Computed values

Fe<sub>2</sub>PtPd (Cmmm), under an applied pressure of 4 GPa / EAM (force field) / volume per atom: 13 A^3/atom
zinc-blende TiC (F-43m) / RPBE / volume per atom: 13 A^3/atom; vs experiment: TiC (Fm-3m): volume 10.13 Å³/atom (diffraction)
Ga3PAs2 (P3m1), at 4 GPa / PET-OMat-S (machine-learned potential) / volume per atom: 22 A^3/atom
ScPb<sub>2</sub>BiO<sub>6</sub> (P4/mmm) / MACE-MPA-0+D3(BJ) (machine-learned potential) / volume per atom: 15 A^3/atom
Mn<sub>7</sub>OsRu<sub>8</sub>Sn<sub>8</sub> (I4/mmm) / PBE / volume per atom: 18 A^3/atom
ordered Ge<sub>0.5</sub>Si<sub>0.5</sub>O<sub>2</sub> (P6<sub>3</sub>), P3 configuration, 100% heteroatomic pairs / PBE / volume per atom: 17 A^3/atom
ordered Si<sub>0.5</sub>Ge<sub>0.5</sub> (P-6m2), (10-10) biaxial strain, ε = +1.6% / PBE / volume per atom: 23 A^3/atom
HfSnS<sub>4</sub> (Cmmm) / PBE / volume per atom: 23 A^3/atom